Computed values

| Compound | Space group | Functional | Average volume per atom [A^3/atom] | experiment |
|---|---|---|---|---|
| Gd2Mg2O5 | P-3m1 | r2SCAN | 13 | - |
| Zn3(PO4)2 | Fdd2 | r2SCAN | 13 | Zn3(PO4)2 (C2/c): volume = 12.80 Å³/atom (diffraction) |
| CuGaSi2 | Cmmm | r2SCAN | 17 | - |
| Cs2SiSb2 | Ibam | r2SCAN | 44 | - |
| Sm16AsS15 | Pmmm | r2SCAN | 23 | - |
| Sc3MoN5 | R-3m | r2SCAN | 13 | - |
| NbAs | Pnma | r2SCAN | 18 | NbAs (I41md): volume = 17.39 Å³/atom (diffraction) |
| CoScVS4 | P4122 | r2SCAN+rVV10 | 19 | - |
| NiAl3O6 | R3 | r2SCAN+U | 9 | - |
| TiWMn2 | Fm-3m | r2SCAN | 13 | - |
| Rb3Fe2GaO6 | P21 | r2SCAN | 17 | - |
| CoSb2Te5 | C2/m | r2SCAN+rVV10 | 29 | - |
| Sr4SnO5 | P4/nmm | r2SCAN | 18 | - |
| CsYSn4S10 | P-1 | r2SCAN+rVV10 | 27 | - |
| La2PNSe4 | Cmme | r2SCAN+rVV10 | 23 | - |
| SrBiNbO5 | P-1 | r2SCAN | 14 | - |
| NbGe5 | P-1 | r2SCAN | 20 | - |
| CoFeF5 | P-1 | r2SCAN+U | 13 | - |
| In2MoN2 | P63/mmc | r2SCAN | 16 | - |
| Y2Zr4O11 | Cm | r2SCAN | 12 | - |
| SbS2F6 | P-1 | r2SCAN+rVV10 | 15 | - |
| Sn2SiO6 | P21212 | r2SCAN | 10 | - |
| Co2Rh | Pnma | PBEsol | 12 | - |
| Ga2O2(SeO3) | Pbcm | r2SCAN+rVV10 | 14 | - |